SnSi2Ge3 (I-4m2, no. 119), (001) biaxial strain, ε_∥ = +1% | MS2 | calculated widest gap in the density of states around E_F 0.487 eV | calculated HOMO-LUMO energy gap ΔE_HL 0.487 eV
Ta (Im-3m) | EAM (force field) | volume per atom 18.0 A^3/atom [observed: volume = 18.06 Å³/atom (diffraction)]